Simulation summary

Calculations on ordered In0.25Al0.75Se in P6_3mc (at 4.5 GPa) with SOGGA yield a theoretical lowest direct bandgap of 1.579 eV. In experiments on Mg2BaLi2Ge2 (R-3m), the volume is 22.88 Å³/atom (298 K, diffraction). With DFT (LDA), we obtain for Mg2BaLi2Ge2 in R-3m a volume per atom of 22 Å3/atom. With DFT-r2SCAN, we obtain for V2In in I4/mmm (-3% biaxial strain in the (001) plane) a strain perpendicular to the (001) plane of 2.821 %. Calculations on AgFr2SbBr2Cl4 in I4/mmm with DFT-PBEsol yield a minimum optical phonon frequency ω_min at the Γ point (imaginary modes negative) of 20.49 cm^-1, a mean electronic dielectric constant ε∞ of 5.310, a polarization-averaged long-wavelength refractive index of 2.304 and a birefringence n∥ − n⊥ relative to the optic axis of 0.208.